Calculated properties

We ran PET-OMat-S (machine-learned potential) on ZnHgSeTe (P3m1, #156) and found that its elastic stiffness coefficient c44 is 10.29 GPa, its VRH Poisson's ratio is 0.351, its aggregate compressional wave velocity V_P is 2.991 km s⁻¹, its transverse wave speed c_T in a polycrystalline solid is 1.433 km s⁻¹ and its θ_D^el is 154.2 K.
We ran MACE-MPA-0 (machine-learned potential) on Rh2V5Ta (P-4m2, #115) and found that its elastic stiffness coefficient c44 is 83.85 GPa, its VRH Poisson's ratio is 0.316, its aggregate compressional wave velocity V_P is 5.811 km s⁻¹, its transverse wave speed c_T in a polycrystalline solid is 3.017 km s⁻¹ and its θ_D^el is 415.1 K.
We ran SevenNet-0 (machine-learned potential) on Ni2LaMgSb2 (P-3m1, #164) and found that its elastic stiffness coefficient c44 is 24.57 GPa, its VRH Poisson's ratio is 0.372, its aggregate compressional wave velocity V_P is 3.939 km s⁻¹, its transverse wave speed c_T in a polycrystalline solid is 1.779 km s⁻¹ and its θ_D^el is 217.9 K.
When Pt4Co (I4/m, #87) is calculated with MACE-MPA-0 (machine-learned potential), the elastic stiffness coefficient c44 is 113.2 GPa, the VRH Poisson's ratio is 0.351, the aggregate compressional wave velocity V_P is 4.423 km s⁻¹, the transverse wave speed c_T in a polycrystalline solid is 2.118 km s⁻¹ and the θ_D^el is 288.2 K.
When wakefieldite (yttrium orthovanadate) is calculated with PBEsol, the elastic stiffness coefficient c44 is 45.88 GPa, the highest Gamma-point phonon wavenumber of the calculated cell is 899.5 1/cm, the VRH Poisson's ratio is 0.337, the aggregate compressional wave velocity V_P is 6.926 km s⁻¹, the transverse wave speed c_T in a polycrystalline solid is 3.438 km s⁻¹ and the θ_D^el is 486.7 K. In the lab, it shows a C44 of 48.2 GPa (zircon, 300 K, ultrasonic). In the lab, YVO4 (I41/amd) shows a Poisson's ratio of 0.33 (single crystal, Nd-doped).
When Au2TiMgSi2 (P-6m2, #187) is calculated with MACE-MPA-0 (machine-learned potential), the elastic stiffness coefficient c44 is 46.64 GPa, the VRH Poisson's ratio is 0.316, the aggregate compressional wave velocity V_P is 4.265 km s⁻¹, the transverse wave speed c_T in a polycrystalline solid is 2.210 km s⁻¹ and the θ_D^el is 287.0 K.
We ran PET-OMAD-S (machine-learned potential) on CdBeGe2P4 (I-4, #82) and found that its elastic stiffness coefficient c44 is 55.20 GPa, its VRH Poisson's ratio is 0.271, its aggregate compressional wave velocity V_P is 5.750 km s⁻¹, its transverse wave speed c_T in a polycrystalline solid is 3.224 km s⁻¹ and its θ_D^el is 396.3 K.
We ran PET-MAD-S 1.6 (machine-learned potential) on SnPb6Te7 (R-3m, #166) and found that its elastic stiffness coefficient c44 is 36.35 GPa, its VRH Poisson's ratio is 0.275, its aggregate compressional wave velocity V_P is 2.920 km s⁻¹, its transverse wave speed c_T in a polycrystalline solid is 1.627 km s⁻¹ and its θ_D^el is 165.2 K.
When CuLi4 (I4/mmm, #139) is calculated with MACE-MPA-0 (machine-learned potential), the elastic stiffness coefficient c44 is 13.23 GPa, the VRH Poisson's ratio is 0.314, the aggregate compressional wave velocity V_P is 4.040 km s⁻¹, the transverse wave speed c_T in a polycrystalline solid is 2.103 km s⁻¹ and the θ_D^el is 273.5 K.
We ran MACE-MPA-0 (machine-learned potential) on InLuY2Mg2 (P-3m1, #164) and found that its elastic stiffness coefficient c44 is 24.21 GPa, its highest Gamma-point phonon wavenumber of the calculated cell is 214.7 1/cm, its alloy formation enthalpy from the P-3m1 parent compounds Mg2Y3In and Mg2Lu3In is -1.769 meV/atom, its VRH Poisson's ratio is 0.270, its aggregate compressional wave velocity V_P is 4.027 km s⁻¹ and its transverse wave speed c_T in a polycrystalline solid is 2.262 km s⁻¹.
When ordered Sn0.375Si0.625 (R3m, #160) is calculated with PET-MAD-S 1.6 (machine-learned potential), the elastic stiffness coefficient c44 is 30.07 GPa, the VRH Poisson's ratio is 0.280, the theoretical Vickers hardness (H_v, empirical model) is 4.897 GPa, the aggregate compressional wave velocity V_P is 5.091 km s⁻¹, the transverse wave speed c_T in a polycrystalline solid is 2.813 km s⁻¹ and the θ_D^el is 318.5 K.
When Cd2GeSiAs4 (I-42m, #121) is calculated with MACE-MPA-0 (machine-learned potential), the elastic stiffness coefficient c44 is 22.26 GPa, the highest Gamma-point phonon wavenumber of the calculated cell is 320.6 1/cm, the VRH Poisson's ratio is 0.369, the aggregate compressional wave velocity V_P is 3.756 km s⁻¹, the transverse wave speed c_T in a polycrystalline solid is 1.712 km s⁻¹ and the θ_D^el is 194.4 K.
When GaRbPH (P3m1, #156) is calculated with PET-MAD-S 1.6 (machine-learned potential), the elastic stiffness coefficient c44 is 28.38 GPa, the VRH Poisson's ratio is 0.234, the aggregate compressional wave velocity V_P is 4.566 km s⁻¹, the transverse wave speed c_T in a polycrystalline solid is 2.692 km s⁻¹ and the θ_D^el is 321.2 K.
When SnInZn3Se2 (R-3m, #166) is calculated with PET-OMat-S (machine-learned potential), the elastic stiffness coefficient c44 is 14.53 GPa, the VRH Poisson's ratio is 0.382, the aggregate compressional wave velocity V_P is 3.200 km s⁻¹, the transverse wave speed c_T in a polycrystalline solid is 1.397 km s⁻¹ and the θ_D^el is 169.1 K.
We ran PBEsol on AgAuScY (F-43m, #216) and found that its elastic stiffness coefficient c44 is 25.54 GPa, its unscreened plasma energy averaged over polarisation directions is 4.170 eV, its directionally averaged resistivity–mean free path product is 14.14 10⁻¹⁶ Ω m², its VRH Poisson's ratio is 0.379, its aggregate compressional wave velocity V_P is 3.815 km s⁻¹ and its transverse wave speed c_T in a polycrystalline solid is 1.683 km s⁻¹.
We ran PET-OMat-S (machine-learned potential) on CuIrAg (P4/nmm, #129) and found that its elastic stiffness coefficient c44 is 65.79 GPa, its VRH Poisson's ratio is 0.364, its aggregate compressional wave velocity V_P is 4.068 km s⁻¹, its transverse wave speed c_T in a polycrystalline solid is 1.882 km s⁻¹ and its θ_D^el is 258.0 K.
We ran MACE-MPA-0 (machine-learned potential) on CaRhAlSi2 (I-4m2) and found that its elastic stiffness coefficient c44 is 64.37 GPa, its VRH Poisson's ratio is 0.296, its aggregate compressional wave velocity V_P is 6.477 km s⁻¹, its transverse wave speed c_T in a polycrystalline solid is 3.485 km s⁻¹ and its θ_D^el is 450.7 K.
We ran PET-OMat-S (machine-learned potential) on TaHf2C3 (P-3m1, #164) and found that its elastic stiffness coefficient c44 is 203.6 GPa, its VRH Poisson's ratio is 0.207, its aggregate compressional wave velocity V_P is 6.169 km s⁻¹, its transverse wave speed c_T in a polycrystalline solid is 3.748 km s⁻¹ and its θ_D^el is 538.0 K.
We ran PET-OMat-S (machine-learned potential) on MgMnCo2 (P4/mmm) and found that its elastic stiffness coefficient c44 is 97.24 GPa, its VRH Poisson's ratio is 0.255, its aggregate compressional wave velocity V_P is 5.950 km s⁻¹, its transverse wave speed c_T in a polycrystalline solid is 3.413 km s⁻¹ and its θ_D^el is 485.7 K.
We ran PET-MAD-S 1.6+D3(BJ) (machine-learned potential) on PtHf4S6Se4 (P3m1, #156) and found that its elastic stiffness coefficient c44 is 9.98 GPa and its VRH Poisson's ratio is 0.234.
We ran MACE-MPA-0 (machine-learned potential) on CuPtCo (P4/nmm, #129) and found that its elastic stiffness coefficient c44 is 108.0 GPa, its VRH Poisson's ratio is 0.306, its aggregate compressional wave velocity V_P is 4.734 km s⁻¹, its transverse wave speed c_T in a polycrystalline solid is 2.501 km s⁻¹ and its θ_D^el is 353.4 K.
We ran PET-OMat-S (machine-learned potential) on Ru3Ta4 (P6/mmm, #191) and found that its elastic stiffness coefficient c44 is 36.84 GPa, its VRH Poisson's ratio is 0.355, its aggregate compressional wave velocity V_P is 4.630 km s⁻¹, its transverse wave speed c_T in a polycrystalline solid is 2.197 km s⁻¹ and its θ_D^el is 288.6 K.
We ran PET-OMAD-S (machine-learned potential) on V2ZrScAs2 (I4mm, #107) and found that its elastic stiffness coefficient c44 is 81.18 GPa, its VRH Poisson's ratio is 0.305, its aggregate compressional wave velocity V_P is 5.803 km s⁻¹, its transverse wave speed c_T in a polycrystalline solid is 3.072 km s⁻¹ and its θ_D^el is 405.0 K.
We ran PET-OMat-S (machine-learned potential) on GeSi13 (R3m, #160) and found that its elastic stiffness coefficient c44 is 52.75 GPa, its VRH Poisson's ratio is 0.218, its theoretical Vickers hardness (H_v, empirical model) is 8.893 GPa, its aggregate compressional wave velocity V_P is 8.052 km s⁻¹, its transverse wave speed c_T in a polycrystalline solid is 4.836 km s⁻¹ and its θ_D^el is 580.8 K.
When GaCoGe (F-43m, #216) is calculated with HSE06, the elastic stiffness coefficient c44 is 47.95 GPa, the VRH Poisson's ratio is 0.360, the aggregate compressional wave velocity V_P is 5.126 km s⁻¹, the transverse wave speed c_T in a polycrystalline solid is 2.397 km s⁻¹ and the θ_D^el is 330.1 K.
When ordered Hg0.6Zn0.4Te (I-4m2, #119) is calculated with PET-OMAD-S+D3(BJ) (machine-learned potential), the elastic stiffness coefficient c44 is 21.33 GPa, the VRH Poisson's ratio is 0.368, the aggregate compressional wave velocity V_P is 3.044 km s⁻¹, the transverse wave speed c_T in a polycrystalline solid is 1.393 km s⁻¹ and the θ_D^el is 149.4 K.
When Cd2Ir (Fm-3m, #225) is calculated with N12, the elastic stiffness coefficient c44 is 27.34 GPa, the VRH Poisson's ratio is 0.379, the aggregate compressional wave velocity V_P is 3.504 km s⁻¹, the transverse wave speed c_T in a polycrystalline solid is 1.547 km s⁻¹ and the θ_D^el is 188.3 K.
When ZrRuNiZn (F-43m) is calculated with PBEsol, the elastic stiffness coefficient c44 is 78.25 GPa, the unscreened plasma energy averaged over polarisation directions is 2.657 eV, the directionally averaged resistivity–mean free path product is 29.72 10⁻¹⁶ Ω m², the VRH Poisson's ratio is 0.360, the aggregate compressional wave velocity V_P is 5.281 km s⁻¹ and the transverse wave speed c_T in a polycrystalline solid is 2.470 km s⁻¹.
We ran PET-MAD-S 1.6 (machine-learned potential) on BiTl2CsF6 (R3, #146) and found that its elastic stiffness coefficient c44 is 5.92 GPa, its VRH Poisson's ratio is 0.418, its aggregate compressional wave velocity V_P is 1.998 km s⁻¹, its transverse wave speed c_T in a polycrystalline solid is 0.749 km s⁻¹ and its θ_D^el is 89.99 K.
We ran MACE-MPA-0 (machine-learned potential) on ordered Mg0.6Zn0.4Se (R-3m, #166) and found that its elastic stiffness coefficient c44 is 30.96 GPa, its VRH Poisson's ratio is 0.285, its aggregate compressional wave velocity V_P is 4.720 km s⁻¹, its transverse wave speed c_T in a polycrystalline solid is 2.588 km s⁻¹ and its θ_D^el is 315.4 K.
When defect chalcopyrite Al2HgTe4 is calculated with PET-OMAD-S (machine-learned potential), the elastic stiffness coefficient c44 is 25.96 GPa, the VRH Poisson's ratio is 0.246, the aggregate compressional wave velocity V_P is 3.012 km s⁻¹, the transverse wave speed c_T in a polycrystalline solid is 1.748 km s⁻¹ and the θ_D^el is 182.7 K.
When MgCsAs (P4/nmm, #129) is calculated with PET-OMAD-S (machine-learned potential), the elastic stiffness coefficient c44 is 12.01 GPa, the VRH Poisson's ratio is 0.214, the aggregate compressional wave velocity V_P is 3.152 km s⁻¹, the transverse wave speed c_T in a polycrystalline solid is 1.901 km s⁻¹ and the θ_D^el is 201.5 K.